Simulation summary

1T-ZrS2 / HSEsol (remark: without LO-TO splitting) / maximum zone-center phonon frequency (no LO-TO splitting) 342 cm^-1 [experimental value: highest zone-centre phonon = 335 cm⁻¹ (Raman at room temperature)]
Ta4AlC3 MAX phase / PBEsol, harmonic, on the crystal relaxed again in that (remark: without LO-TO splitting) / maximum zone-center phonon frequency (no LO-TO splitting) 726 cm^-1 [experimental value: highest zone-centre phonon = 685 cm⁻¹ (α, highest Raman-active mode, E1g, Raman spectroscopy)]
rock-salt TmTe in Fm-3m, 4f electrons in the valence / PBE+U (remark: without LO-TO splitting) / maximum zone-center phonon frequency (no LO-TO splitting) 100 cm^-1 [experimental value: zone-centre TO phonon = 115 cm⁻¹ (IR reflectivity)]
tetragonal BiOCl in P4/nmm / PBEsol, harmonic, on the crystal relaxed again in that (remark: without LO-TO splitting) / maximum zone-center phonon frequency (no LO-TO splitting) 471 cm^-1
NdVO4 in I41/amd / rev-vdW-DF2 (remark: without LO-TO splitting) / maximum zone-center phonon frequency (no LO-TO splitting) 875 cm^-1 [experimental value: highest zone-centre phonon = 871 cm⁻¹ (Raman)]
kyawthuite (BiSbO4) / r2SCAN+rVV10 (remark: without LO-TO splitting) / maximum zone-center phonon frequency (no LO-TO splitting) 776 cm^-1 [experimental value: highest zone-centre phonon = 783 cm⁻¹ (powder, Raman)]
Li3NiCoMnO6 in C2 / vdW-DF-cx (remark: without LO-TO splitting) / maximum zone-center phonon frequency (no LO-TO splitting) 580 cm^-1
altaite (PbTe) / PET-MAD, harmonic, on a structure that the potential relaxed and DFT didn't (remark: without LO-TO splitting) / maximum zone-center phonon frequency (no LO-TO splitting) 35 cm^-1 [experimental value: highest zone-centre phonon = 31.69 cm⁻¹ (300 K, zone-centre TO phonon)]
beta-K2CrO4 / PBEsol, harmonic, on the crystal relaxed again in that (remark: without LO-TO splitting) / maximum zone-center phonon frequency (no LO-TO splitting) 959 cm^-1
corundum-type Mg4Ta2O9 in P-3c1 / PET-OMat, harmonic, on a structure that the potential relaxed and DFT didn't (remark: without LO-TO splitting) / maximum zone-center phonon frequency (no LO-TO splitting) 791 cm^-1 [experimental value: highest zone-centre phonon = 823 cm⁻¹ (powder, 84 K, Raman scattering)]
cubic Mg2Si / PBE+D3 (remark: without LO-TO splitting) / maximum zone-center phonon frequency (no LO-TO splitting) 294 cm^-1 [experimental value: highest zone-centre phonon = 266.9 cm⁻¹ (300 K, infrared-active TO mode)]
delafossite CuCrO2 / optB88-vdW (remark: without LO-TO splitting) / maximum zone-center phonon frequency (no LO-TO splitting) 661 cm^-1 [experimental value: highest zone-centre phonon = 702.7 cm⁻¹ (3-layer polytype, powder, Raman)]
MgAl2O4 spinel in Fd-3m / LAK (remark: without LO-TO splitting) / maximum zone-center phonon frequency (no LO-TO splitting) 778 cm^-1 [experimental value: highest zone-centre phonon = 768 cm⁻¹ (cubic spinel, single crystal, confocal Raman)]
brucite (Mg(OH)2) / revPBE+D3 (remark: without LO-TO splitting) / maximum zone-center phonon frequency (no LO-TO splitting) 3745 cm^-1 [experimental value: highest zone-centre phonon = 3697 cm⁻¹ (brucite, powder, FTIR)]
K3YF6 in P21/c / PET-MAD, harmonic, on a structure that the potential relaxed and DFT didn't (remark: without LO-TO splitting) / maximum zone-center phonon frequency (no LO-TO splitting) 465 cm^-1
gamma-CuBr / MS2 (remark: without LO-TO splitting) / maximum zone-center phonon frequency (no LO-TO splitting) 131 cm^-1 [experimental value: highest zone-centre phonon = 135 cm⁻¹ (77 K, inelastic neutron scattering)]
α-Li2IrO3 in C2/m / PBEsol, harmonic, on the crystal relaxed again in that (remark: relaxed again into space group P-1; without LO-TO splitting) / maximum zone-center phonon frequency (no LO-TO splitting) 665 cm^-1 [experimental value: highest zone-centre phonon = 640 cm⁻¹ (powder, micro-Raman)]
rock-salt YbS in Fm-3m / HSEsol (remark: without LO-TO splitting) / maximum zone-center phonon frequency (no LO-TO splitting) 196 cm^-1 [experimental value: zone-centre TO phonon = 199 cm⁻¹ (IR)]
V2AlC MAX phase in P63/mmc / BEEF-vdW (remark: without LO-TO splitting) / maximum zone-center phonon frequency (no LO-TO splitting) 692 cm^-1
rock-salt AgF in Fm-3m / r2SCAN+D3 (remark: without LO-TO splitting) / maximum zone-center phonon frequency (no LO-TO splitting) 202 cm^-1 [experimental value: zone-centre TO phonon = 5.1 THz (NaCl structure)]
tetragonal Na3SbS4 / PBE0 (remark: without LO-TO splitting) / maximum zone-center phonon frequency (no LO-TO splitting) 403 cm^-1
ferroelectric NaNO2 / PBE+D3 (remark: without LO-TO splitting) / maximum zone-center phonon frequency (no LO-TO splitting) 1321 cm^-1 [experimental value: highest zone-centre phonon = 1320 cm⁻¹ (ferroelectric, 298 K, nu1 internal mode, A1; only TO frequencies listed)]
LiV3O8 in P21/m / optB86b-vdW (remark: without LO-TO splitting) / maximum zone-center phonon frequency (no LO-TO splitting) 1030 cm^-1
Ti3GeC2 MAX phase / PBEsol, harmonic, on the crystal relaxed again in that (remark: without LO-TO splitting) / maximum zone-center phonon frequency (no LO-TO splitting) 679 cm^-1 [experimental value: highest zone-centre phonon = 664 cm⁻¹ (highest Raman-active mode, A1g, Raman spectroscopy)]